Simulation summary

## Rb₂TiBr₄I₂(0 0 1) surface (C2/m), 12.4 Å thick film
DFT (PBEsol) results
ionization potential: 5.79 eV

## VW2Si6 (Immm), (010) surface, 3.9 Å film
DFT (PBEsol) results
mean distance to the nearest neighbour: 2.487 Å
distance between the film's outermost nuclei: 2.507 Å
shortest distance between two atoms: 2.425 Å

## Ir₂Ni₄In₂C (P4/mmm), V_C× center, vs. pure elements, 36 atoms/cell
MS-PBEl results
remark: doubtful: it includes the strain energy of another functional's geometry
formation energy: 0.31 eV

## VSiSb (P4/nmm), Nb substituting for V, 1 in 8
optB86b-vdW results
density of states within about 0.4 eV of the Fermi level: 0.305 states/eV per atom

## ZrMnIrGe (F-43m)
hybrid DFT (HSE06) results
remark: doubtful
electron effective mass: 0.96 m_e

## Sc3GeTe2 (C2/c), Ni substituting for Ge, 1 in 6
DFT (PBEsol) results
density of states within about 0.4 eV of the Fermi level: 0.427 states/eV per atom

## MgSnGeO₃ (Cm)
DFT (LDA) results
electron effective mass: 0.59 m_e

## Y2Te3 (Fddd), (001) surface, 12.9 Å film
hybrid DFT (HSE06) results
calculated band gap: 1.76 eV

## Ag₃GaAl₂ (Pmmn)
DFT (LDA) results
remark: doubtful
density of states within about 0.4 eV of the Fermi level: 0.231 states/eV per atom

## Mg2Cu3P (P63/mmc), (10-10) surface, 12.9 Å film
DFT (r2SCAN) results
remark: doubtful
work function: 3.84 eV

## CaTiF5 (C2/c)
DFT (r2SCAN) results
lattice constant a: 9.077 Å
lattice constant b: 6.605 Å
lattice constant c: 7.662 Å
β of the conventional cell: 114.8 °
observed: b = 6.614 Å (single crystal, X-ray diffraction, on the paper's own axes)

## Hf2Sn2S5Se3 (P3m1), Al substituting for Sn (next to 3 S and 3 Se), 1 in 6
vdW-DF-C09 results
remark: doubtful: it includes the strain energy of another functional's geometry
substitution energy: -0.97 eV

## Al₂BiSbO₈ (Cmmm), Si_Al center, 1 of 4 replaced
DFT (r2SCAN) results
lattice constant a: 6.427 Å
lattice constant b: 6.425 Å
lattice constant c: 6.225 Å
mean distance from the doped site to its 6 nearest neighbours: 1.833 Å
change in volume per atom: 0.428 %

## NbRh, film, in (101) orientation,, about 11 Å thick, with vanadium in place of the outermost niobium
hybrid DFT (HSE06) results
magnetic moment: 0.43 μB/atom

## scheelite-type CaMoO₄ (I4₁/a)
HSE06@PBE results
calculated band gap: 5.23 eV
observed: band gap 3.79 eV (tetragonal scheelite, powder, UV-vis diffuse reflectance)

## Ca₃YAu₄ (Im-3m), Mg_Ca center, 1 of 12 replaced
WC results
density of states within about 0.4 eV of the Fermi level: 0.622 states/eV per atom